Calculated properties

Task: estimate the MACE-MPA-0 (machine-learned potential) result for Co4Cu3 (I4/mmm, tetragonal).
Answer: bulk modulus 152 GPa

Q: What does r2SCAN give for indium antimonide (P42/mnm, tetragonal)?
A: The volume is 37.2 Å³ per atom.
Experiment gives InSb (F-43m) a volume of 33.98 Å³/atom (diffraction).

Q: What does LDA give for IrNi3Ge2Si2 (Amm2) (remark: doubtful: it includes the strain energy of another functional's geometry)?
A: The energy of formation is -0.36 eV per atom.

Task: estimate the PBEsol result for BaGaSiF (P4/nmm, tetragonal).
Answer: volume 21.0 Å³ per atom